Ag8SnSe6 (Pmn21): calculated and measured properties

### Electron mass
| source | value | notes |
|---|---|---|
| r²SCAN | 0.097 m_e | calculated |
| lab | 0.2 m_e | 300 K, density-of-states mass from Seebeck and Hall data |

### Formation energy
| source | value | notes |
|---|---|---|
| rVV10 | -0.108 eV/atom | calculated |
| r²SCAN | -0.212 eV/atom | calculated |
| OFR2 | -0.158 eV/atom | calculated |
| BEEF-vdW | -0.16 eV/atom | calculated |
| PBEsol | -0.108 eV/atom | calculated |
| lab | -320 kJ/mol, or -0.221 eV per atom | formation enthalpy, from the EMF of concentration cells |

### Density
| source | value | notes |
|---|---|---|
| PBE | 6.699 g/cm³ | calculated |
| r²SCAN | 6.94 g/cm³ | calculated |
| lab | 7.072 g/cm³ | orthorhombic, calculated from lattice parameters, X-ray |
| lab | 7.01 g/cm³ | 298 K, directly measured density |
| lab | 7.12 g/cm³ | theoretical density from X-ray cell |